ordered Ge0.75Si0.25 (010) surface [Imm2], 6.5 Å film, hydrogen-capped by HSE06@PBE -> calculated smallest direct gap 1.535 eV
ordered Mg0.5Zn0.5O (11-20) surface [P3m1], 6.6 Å film by WC -> ionization energy 5.62 eV
zinc blende MgSe, I_Se, 1 in 16 by DFT-PBEsol -> lattice constant a 5.994 Å, mean distance from the doped site to its 4 nearest neighbours 2.982 Å, change in volume per atom 2.954 %
gamma-Si3N4 [Fd-3m], neutral N vacancy, 28-atom cell, N-rich by LAK (remark: doubtful: it includes the strain energy of another functional's geometry) -> formation energy 5.68 eV
pyrite-type FeTe2 by DFT-PBEsol (remark: doubtful: it includes the strain energy of another functional's geometry) -> formation energy -0.17 eV per atom; vs lab value: FeTe2 (Pnnm): formation enthalpy -17.2 kcal/mol (298 K)
low cristobalite (SiO2), (100)-oriented surface, 12.7 Å film by optB86b-vdW -> calculated smallest direct gap 2.179 eV; vs lab value: bulk SiO2 (P42/mnm): optical gap 8.75 eV (single crystal, 290 K, optical absorption threshold)
Rb2BiSbAl2O7 [P3m1] by DFT-PBE -> energy of mixing from Rb2Sb2Al2O7 and Rb2Bi2Al2O7 in the P-3m1 structure -0.928 meV/atom
V3AsP2 [Cmcm] by LAK (remark: doubtful: it includes the strain energy of another functional's geometry) -> formation energy -0.64 eV per atom
bridgmanite (MgSiO3) [Pnma], (001) surface, 7.1 Å film by DFT (LDA) -> ionization energy 6.98 eV
K4TaBiSb2O12 [I4/mmm] by SevenNet-l3i5 (machine-learned potential) -> shear modulus (Hill average) 94.50 GPa, Young's modulus (Hill average) 224.3 GPa, highest zone-centre vibration of the computed cell 819.3 cm⁻¹, energy of mixing from K2TaSbO6 and K2BiSbO6 in the P4/mmm structure 5.249 meV/atom
CaAl2Si2-type BaCd2As2 (10-11) surface, 7.1 Å film by DFT-PBE -> mean distance to the nearest neighbour 2.815 Å, distance between the film's outermost nuclei 4.413 Å, shortest distance between two atoms 2.668 Å
AlSe [C2/m] by rev-vdW-DF2 -> calculated smallest direct gap 2.133 eV